K2NaV5O14·5H2O (P-1): calculated and measured properties

Volume
- calculated, r2SCAN: 11.37 Å³/atom
- expt.: 11.23 Å³/atom (293 K, diffraction)
- expt.: 11.33 Å³/atom (298 K, diffraction)